Computed values

Formula  Symmetry  Case  lab value  Functional  Remark  Result
MnGeO3  R3c  neutral Mn-on-Ge antisite, 40-atom cell  -  PBE  -  mean radial displacement of the defect's first coordination shell (positive outward) 0.139 Å; maximum atomic displacement in the host lattice 0.281 Å
LaRu3B2  P6/mmm, no. 191  -  volume 13.63 Å³/atom (diffraction)  PBEsol  -  cell volume per atom 13.3 Å³/atom
LiSnSb  Cmc21, no. 36  (1 0 0) slab, thickness t = 4.3 Å  -  PBE  -  work function φ 3.58 eV
BiSb5Se6Te3  -  2D sheet  -  PBE+D3  -  valence band maximum below the vacuum level 5.54 eV
wurtzite GeC  P63mc  (10-10) surface, 5.6 Å film, hydrogen-capped  -  HSE06@PBE  -  theoretical minimum vertical band gap 3.953 eV
CoAl  -  (110) surface slab, with a thickness of about 8 Å  -  PBEsol  -  work function φ 4.96 eV
SnSi7C8  R3m, no. 160  N_{C} (site 7 of 8), doped with 12.5% nitrogen  -  SCAN  doubtful  total magnetic moment per cell 0.906 μ_B
BaPbSn2F8  C2/m, no. 12  -  -  rev-vdW-DF2  -  a 14.74 Å; cell length b 4.328 Å; unit-cell edge length c 7.271 Å; theoretical density 5.345 g cm⁻³; average nearest-neighbor distance 2.299 Å; cell angle beta (conventional cell) 100.5 degrees
Ag2CuSn  Pmmn, no. 59  (1 0 0) slab, thickness t = 9.4 Å  -  PBE  -  average nearest-neighbor distance 2.834 Å; distance between the top and bottom atomic planes of the slab 7.221 Å; closest atom–atom distance 2.748 Å
B6P  R-3m, no. 166  (10-11) slab, thickness t = 9.5 Å  -  PBE  doubtful  closest atom–atom distance 1.682 Å
Li3Ag3Cl5Br  P3m1, no. 156  neutral Ag_{i}, 36-atom supercell  -  PBEsol  -  maximum atomic displacement in the host lattice 0.660 Å
r-BN  R3m, no. 160  2D sheet, 3L  -  LDA  -  cleavage energy E_cl 0.33 J m-2